crystal & symmetry & system & theory & atomic volume [Å3/atom] & observed \\
\hline
ScTaO4 & P-4m2 & - & PBEsol & 10.4 & - \\
vanadium oxide (VO$_2$) & I4/mmm & spins ferromagnetic & PBEsol & 23.1 & VO2 (P21/c): volume 9.79 Å³/atom (diffraction) \\
Cd$_4$CI$_4$ & I4/mmm & - & r2SCAN & 26.4 & - \\
lanthanum vanadium chromium oxide (La$_2$VCrO$_6$) & P4/mmm & - & SevenNet-l3i5 (machine-learned potential) & 12.3 & - \\
Ru2PtNi & P4/mmm & +1.2% uniaxial strain along [100] & PET-OMat-S (machine-learned potential) & 13.6 & - \\
MgCu intermetallic & P4mm & - & PBE+D3 & 15.2 & - \\
Ta2NbCrN4 & P3m1 & -0.75% biaxial strain in the (11-20) plane & PBE & 12.4 & - \\
HfPd$_4$AuZn$_2$ intermetallic & R$\bar{3}$m & - & PBE & 16.1 & - \\
Ga2PSb & Ima2 & - & PBEsol & 24.1 & - \\
ordered CuS$_{0.75}$Se$_{0.25}$ & P3m1 & - & PET-OMAD-S (machine-learned potential) & 17.5 & - \\
NiCu$_3$ intermetallic & Cmmm & +1.2% biaxial strain in the (100) plane & PBEsol & 11.2 & - \\
gallium aluminum nitride (Ga$_2$AlN$_3$) & P3m1 & - & revPBE & 11.9 & - \\
TiSi$_2$O$_6$ & C2 & -0.8% biaxial strain in the (001) plane & PBEsol & 14.4 & - \\
MnCdSSe & R3m & +1% biaxial strain in the (0001) plane & SevenNet-0 (machine-learned potential) & 20.9 & - \\
wurtzite InAs & P6$_3$mc & -1.5% biaxial strain in the (0001) plane & GFN1-xTB (tight binding) & 27.6 & unstrained InAs (F-43m): volume 27.79 Å³/atom (diffraction) \\
ruthenium molybdenum silicide (RuMo$_3$Si$_8$) & Cmmm & +2% uniaxial strain along [010] & PBEsol & 15.1 & - \\
Cd$_5$S$_2$Se$_2$Te & I$\bar{4}$m2 & -1.5% uniaxial strain along [001] & PBEsol & 27.7 & - \\
gallium aluminum phosphide (GaAl$_6$P$_7$) & Cm & - & r2SCAN & 20.5 & - \\
hexagonal GaP & - & - & PBE & 20.9 & GaP (F-43m): volume 20.24 Å³/atom (diffraction) \\
scandium aluminum gallium antimonide (Sc$_2$AlGa$_3$Sb$_6$) & Cm & at 1.5 GPa & PBE & 24.9 & - \\
BiNaSSe & I4$_1$md & - & PET-OMAD-S+D3(BJ) (machine-learned potential) & 23.2 & - \\
yttrium scandium aluminum nitride (YScAlN$_3$) & P3m1 & - & r2SCAN & 11.4 & - \\
GaIn$_2$SeS$_3$ & P3m1 & at 6 GPa & PBE+D3(BJ) & 22.0 & - \\
sinoite (Si$_2$N$_2$O) & - & +2.4% uniaxial strain along [010] & PBE & 12.4 & unstrained Si2N2O (Cmc21): volume 11.70 Å³/atom (diffraction) \\
ZrNiCu intermetallic & P$\bar{6}$2m & -0.75% uniaxial strain along [1-100] & PET-OMAD-S (machine-learned potential) & 14.5 & - \\
Mg$_7$La intermetallic & P4/mmm & +1% biaxial strain in the (001) plane & PBE+D4 & 25.4 & - \\
TiPbO$_2$Se & P4/mmm & - & SevenNet-l3i5 (machine-learned potential) & 16.7 & - \\
ordered Mg$_{0.75}$Zn$_{0.25}$F$_2$ & Imm2 & - & SevenNet-l3i5 (machine-learned potential) & 11.5 & - \\
molybdenum vanadium nitride (MoVN$_2$) & Pmm2 & - & PBEsol & 9.2 & - \\
ZnCdAsCl & R3m & - & PBEsol+D3(BJ) & 25.5 & - \\
ScGe$_2$SbS$_5$ & P3m1 & - & rev-vdW-DF2 & 21.4 & - \\
BAl$_7$N$_8$ & Cm & - & PBEsol & 9.8 & - \\